Calculations on LaCoGe (P4/nmm, tetragonal) (no spin) with r²SCAN yield a D$_{calc}$ of 7.27 g/cc, an E$_{coh}$ of 4.71 eV/atom and a DOS at E$_{F}$ of 0.725 per eV per atom. With r²SCAN, we obtain for SmAlO3 (R-3c) a shear modulus of 130 GPa and a Young's modulus of 323 GPa. Measurements on SmAlO3 (perovskite, Pnma) find a shear modulus of 123 GPa (isotropic aggregate). Calculations on YIrSb (Pnma, orthorhombic) with r²SCAN yield a D$_{calc}$ of 10.51 g/cc, a ΔE vs. competing phases of -19 meV/atom, an E$_{coh}$ of 5.61 eV/atom and a DOS at E$_{F}$ of 0.43 per eV per atom. With r²SCAN, we obtain for strontium oxyorthosilicate (I4/mcm, tetragonal) a cell volume per atom of 14.2 A^3/atom. As measured, Sr3SiO5 (P4/ncc) has a volume of 14.44 Å³/atom (diffraction).